According to DFT (PBEsol), PbCdSeTe [No. 160] (4.5 GPa) has a theoretical E_gap of 0.00 eV.
According to DFT (PBE), CoPtNi₂ [No. 166] has a theoretical E_gap of 0.00 eV.
At the DFT (PBEsol) level, WMo₂Si₆ [No. 21] (-1.6% [010] uniaxial strain) shows a theoretical E_gap of 0.00 eV.
At the PBE+D3(BJ) level, MgIn2SiO6 [P-6m2] (on the lattice of CdIn2SiO6) shows a theoretical E_gap of 0.00 eV.
According to DFT-LDA, titanium orthosilicate [No. 187] (+1% [1-100] uniaxial strain) has a theoretical E_gap of 3.98 eV.
According to DFT (PBEsol), AgCrSe2 [R3m] (no spin) has a theoretical E_gap of 0.00 eV. Experimentally, AgCrSe2 (ordered layered phase, R3m) has a band gap of 0.5 eV (single crystal, optical conductivity from reflectivity).
At the HSE06@PBE level, Ga₂AlAs₃ [No. 156] (in the Ga₂AlP₃ lattice) shows a theoretical E_gap of 1.81 eV.
At the HSE06@PBE level, PbMgS₂ [No. 160] shows a theoretical E_gap of 1.78 eV.
At the DFT (r2SCAN) level, BaCaOS [No. 63] shows a theoretical E_gap of 2.64 eV.
At the DFT (PBE) level, LaYB₆C₆ [No. 160] shows a theoretical E_gap of 0.00 eV.
According to PW91, ZrVW [No. 74] has a theoretical E_gap of 0.00 eV.
At the HSE06@PBE level, mercuric bromide [No. 137] shows a theoretical E_gap of 2.39 eV. When HgBr2 (Cmc21) is measured, the band gap is 3.3 eV.